Simulation summary

Formula  Symmetry  Case  Theory  Remark  Calculated Eg [eV]  lab value
Zn2SnSiAs4  I-42m, #121  (100)-oriented surface, 14.2 Å thick layer  optPBE-vdW  -  0.23  -
Cd2HgSe2Te  Cm, #8  (010)-oriented surface, 11.0 Å thick layer  HISS  -  1.98  -
Zr3TiRh4 intermetallic  P4/mmm, #123  -  r2SCAN  -  0.00  -
Mg2SiO4  Fddd  -  LDA  -  4.14  Mg2SiO4 (forsterite, Pnma): band gap 8.7 eV (300 K, normal-incidence specular reflectance)
cesium sodium zinc sulfide (CsNaZnS2)  C2/c, #15  -  SCAN  -  3.02  -
TaW2Mo  -  (010) film, about 11 Å thick (on the ordered crystal's own axes)  HSE06  -  0.00  -
Mg2AgInS4  Cm  -  HSE06  -  1.76  -
gallium titanium oxide (Ga2Ti2O7)  P2_1/c, #14  (010)-oriented surface, 14.7 Å thick layer  HSE06  -  4.87  -
TiV3 intermetallic  P4/nmm, #129  -  OFR2  -  0.00  -
Ir8In  I4/mmm  (110) surface, 11.6 Å film  HSE06  -  0.00  -
Y3Rh2Sn  -  (101) film, about 10 Å thick (on the ordered crystal's own axes), with Pt for the outermost Rh  HSE06  -  0.00  -
HfNb2Ga3 intermetallic  P2/m, #10  -  PBEsol  -  0.00  -
strontium calcium phosphide (Sr2CaP4)  Fdd2, #43  (010)-oriented surface, 8.6 Å thick layer  PBEsol  -  0.99  -
InAl3P2Sb2  R3m, #160  -  N12-SX  -  1.35  -
In2S3  Fddd  -  PBEsol  -  0.96  In2S3 (I41/amd): band gap 2.12 eV (powder, optical characterisation)
MgPdGa  Pnma  (010) surface, 4.2 Å film  r2SCAN  -  0.00  -
SrGe2As2  R-3m  -  r2SCAN  -  0.00  -
rubidium sodium mercury bromide (RbNaHg2Br6)  R-3, #148  (11-20)-oriented surface, 7.1 Å thick layer  PBEsol+D3  doubtful: the cells may differ in a second way, such as a distortion that only some of them made, so their differences needn't come from the stated change  2.57  -
MnFe7  I4/mmm  (100) surface, 3.9 Å film  PBEsol+DMFT  -  0.00  -
Ba2N (dibarium nitride)  R-3m, #166  -  HSE06  -  0.00  band gap 0 eV (metallic, no gap)
Zr3Ta3Si2Ge  P-62m, #189  -  HSE06  -  0.00  -
CdS (cadmium(II) sulfide)  R3m, #160  (11-20)-oriented surface, 4.1 Å thick layer  HSE06  -  3.24  bulk CdS (P63mc): band gap 2.42 eV (bulk)
Pt5Ag6 intermetallic  C2/m, #12  (001)-oriented surface, 13.3 Å thick layer  HSE06  -  0.00  -
Cu4Al4S4Te3Se  Pm  -  LDA  -  0.21  -
Ge2C3  Cm, #8  -  PBEsol  -  0.28  -
Pt8Pd intermetallic  -  thin film exposing the (110) face, ~12 Å thick ({100} of the parent cubic lattice)  HSE12s  -  0.00  -
BaIr2BAs  I4mm, #107  -  PBEsol  -  0.00  -
Mg2Cd3S4Te  R3m, #160  -  HSE06  -  1.25  -
Na4Y2ScInSe8  C2/m, #12  -  LDA  -  0.33  -
aluminum telluride (Al2Te5)  Cmc2_1, #36  -  evGW0@r2SCAN  -  1.78  -
HfTiTa2Si2  Fmm2  -  PBEsol+DMFT  -  0.00  -
CaCu9Cd2 intermetallic  P4/mbm, #127  (100)-oriented surface, 12.4 Å thick layer  HISS  -  0.00  -